Within MACE-MPA-0 (machine-learned potential), HfTiMo2CN3 [P3m1, No. 156] ((1+1) SL) is found to have an elastic constant C44 of 64.70 GPa, a highest zone-centre vibration of the computed cell of 567.1 cm⁻¹, a Poisson's ratio (Hill average) of 0.342, a longitudinal speed of sound in a polycrystal of 6.960 km/s, a transverse speed of sound in a polycrystal of 3.414 km/s and an elastic Debye temperature of 518.7 K.
Cd3HgS2Te2 [P3m1, No. 156] was studied in LDA (remark: doubtful), where its elastic constant C44 equals 11.91 GPa, its Poisson's ratio (Hill average) equals 0.386, its longitudinal speed of sound in a polycrystal equals 3.347 km/s, its transverse speed of sound in a polycrystal equals 1.440 km/s and its elastic Debye temperature equals 157.9 K.
NbSiC2 [P63mc] was studied in PET-OMat-S (machine-learned potential), where its elastic constant C44 equals 53.93 GPa and its highest zone-centre vibration of the computed cell equals 697.3 cm⁻¹.
Hf2Zr2NbVN6 [P3m1] (1 + 1 superlattice) was studied in PET-OMat-S (machine-learned potential) (remark: not the ground state), where its elastic constant C44 equals 168.3 GPa, its Poisson's ratio (Hill average) equals 0.282, its longitudinal speed of sound in a polycrystal equals 6.608 km/s, its transverse speed of sound in a polycrystal equals 3.642 km/s and its elastic Debye temperature equals 538.6 K.
Within MACE-MPA-0 (machine-learned potential), SbAlNAs [P3m1] is found to have an elastic constant C44 of 16.60 GPa and a highest zone-centre vibration of the computed cell of 527.5 cm⁻¹.
Within PET-OMat-S (machine-learned potential), PdPtAu2 [P-6m2, No. 187] ((1+1) SL) is found to have an elastic constant C44 of 23.43 GPa.
BaAgBi [P63/mmc] was studied in RPBE, where its elastic constant C44 equals 18.27 GPa, its Poisson's ratio (Hill average) equals 0.238, its longitudinal speed of sound in a polycrystal equals 2.946 km/s, its transverse speed of sound in a polycrystal equals 1.728 km/s and its elastic Debye temperature equals 173.1 K. When BaAgBi (P63/mmc) is measured, the Debye temperature is 173 K (single crystal, calorimetric, low-temperature Cp/T fit with T^3 and T^5 terms).
BaSrMg4Bi4 [P-3m1, No. 164] ((1+1) SL) was studied in MACE-MPA-0 (machine-learned potential), where its elastic constant C44 equals 24.00 GPa, its Poisson's ratio (Hill average) equals 0.252, its longitudinal speed of sound in a polycrystal equals 3.274 km/s, its transverse speed of sound in a polycrystal equals 1.886 km/s and its elastic Debye temperature equals 193.1 K.
KSnSb [P63mc] was studied in PET-OMAD-S (machine-learned potential), where its elastic constant C44 equals 13.83 GPa, its Poisson's ratio (Hill average) equals 0.259, its longitudinal speed of sound in a polycrystal equals 2.990 km/s, its transverse speed of sound in a polycrystal equals 1.705 km/s and its elastic Debye temperature equals 171.5 K.
Ag3Au3In2 [P-6m2, No. 187] was studied in PET-OMAD-S (machine-learned potential), where its elastic constant C44 equals 29.18 GPa, its highest zone-centre vibration of the computed cell equals 165.0 cm⁻¹, its Poisson's ratio (Hill average) equals 0.398, its longitudinal speed of sound in a polycrystal equals 3.284 km/s, its transverse speed of sound in a polycrystal equals 1.349 km/s and its elastic Debye temperature equals 174.2 K.
BaAuBi [P6_3/mmc, No. 194] was studied in PBE, where its elastic constant C44 equals 18.06 GPa, its Poisson's ratio (Hill average) equals 0.271, its longitudinal speed of sound in a polycrystal equals 2.753 km/s, its transverse speed of sound in a polycrystal equals 1.544 km/s and its elastic Debye temperature equals 158.0 K.
Zn4TeSeS2 [P-4m2, No. 115] ((1+1) SL) was studied in PET-OMAD-S+D3(BJ) (machine-learned potential), where its elastic constant C44 equals 38.37 GPa, its Poisson's ratio (Hill average) equals 0.318, its longitudinal speed of sound in a polycrystal equals 4.584 km/s, its transverse speed of sound in a polycrystal equals 2.370 km/s and its elastic Debye temperature equals 284.8 K.